Computed values

## rhombohedral Cs4PbBr6
r2SCAN+D3 results
calculated energy band gap: 4.3 eV
measured: optical gap = 3.94 eV (single crystal, 295 K, optical absorption)